GeSb2Se4, sheet, -1% uniaxial strain in its plane, at right angles to a shortest lattice vector | LDA | elastic strain energy: 0.614 meV atom⁻¹ | uniaxial membrane stress (negative in compression): -1.037 N/m
Ga2Al3As4P (space group R3m) | SevenNet-0 (machine-learned potential) (remark: without LO-TO splitting) | highest optical phonon frequency at Γ: 392 cm⁻¹
CsSbF6 (space group R-3) | RPBE | conduction-band effective mass: 1.24 m0
Al3NPSb (space group Cm) | GGA-PBEsol | density of states within about 0.2 eV of the Fermi energy: 0.178 states/eV per atom
β-Fe2PO5, ε_biax = +1% in the (001) plane | GGA-PBEsol | average volume per atom: 11.2 Å³/atom; vs measured: unstrained Fe2PO5 (I41/amd): volume 11.08 Å³/atom (293 K, diffraction)
ordered Hf0.5Ti0.5GeSi (space group C2), ε_biax = +1.2% in the (001) plane | WC | density of states within about 0.2 eV of the Fermi energy: 0.340 states/eV per atom
RuCePO (space group P4/nmm) | GGA-PBEsol | calculated energy band gap: 0.00 eV; vs measured: band gap 0 eV (ZrCuSiAs type, a metal, no gap)
Ga4Al2P3As3 (space group P1) | r²SCAN+D3(BJ)-ATM (remark: doubtful) | conduction-band effective mass: 0.37 m0
ordered Zr0.5Ti0.5N (space group P2/m) | rSCAN | density of states within about 0.4 eV of the Fermi energy: 0.385 states/eV per atom
ordered In0.4Al0.6P0.4As0.6 (space group Cm), uniaxially strained by +0.8% along [001] | GGA-PBE | average volume per atom: 24.7 Å³/atom
alpha-Co (space group P6_3/mmc), ε_biax = +2.4% in the (0001) plane | GGA-PBEsol (remark: without LO-TO splitting) | highest optical phonon frequency at Γ: 267 cm⁻¹
3R β-CuCNS | B3LYP | calculated energy band gap: 3.70 eV; vs measured: optical gap 3.6 eV (β, p-type, absorption edge at 345 nm, diffuse reflectance)